In experiments on Ag5CsTe3 (P42/mnm), the volume is 27.51 Å³/atom (diffraction). We ran vdW-DF3-opt2 on Ag$_5$CsTe$_3$ [P4$_2$/mnm, tetragonal] and found that its volume is 26.9 Å³ per atom.
We ran DFT (LDA) on C14 Laves phase NbFe2 [P63/mmc] and found that its magnetic moment is 0.10 μB per atom.